Simulation summary

Task: estimate the r2SCAN result for Zn4In2Ga5 [C2/m].
Answer: Zn 3d PDOS per atom integrated over occupied states 9.9, Zn 3d-band center vs. E_F (occupied states) -7.77 eV, In 5s PDOS per atom integrated over occupied states 1.2, In 5s-band center vs. E_F (occupied states) -5.14 eV, In 5p PDOS per atom integrated over occupied states 2.0 and In 5p-band center vs. E_F (occupied states) -3.76 eV

Q: What does HSE06 give for GdYbSe3 [Cmcm]?
A: The calculated minimum direct band gap is 1.09 eV.

Task: estimate the r2SCAN result for Ti [Ibam] (remark: metallic, and in good metals electrons carry most of the heat).
Answer: B/G 2.36, P-wave velocity V_P 6.18 km/s, shear sound velocity 3.21 km/s, mean sound velocity v_m 3.60 km/s, characteristic Debye temperature Θ 414 K and minimal lattice thermal conductivity (k_min) 1.0 W/m-K
In the lab, Ti (P63/mmc) shows a longitudinal speed of sound of 6070 m/s (298 K), a transverse speed of sound of 3.11 km/s (polycrystal, 293 K) and a mean speed of sound of 3.499 km/s (Debye average of CRC Handbook measured speeds). In the lab, Ti (phase not stated) shows a Debye temperature of 420 K (low temperature limit).

Task: estimate the r2SCAN result for ZnInAlO4 [Cmcm].
Answer: Bader volume averaged over Zn sites 10.5 Å3, Bader volume averaged over In sites 11.3 Å3, Bader volume averaged over Al sites 3.6 Å3 and Bader volume averaged over O sites 13.8 Å3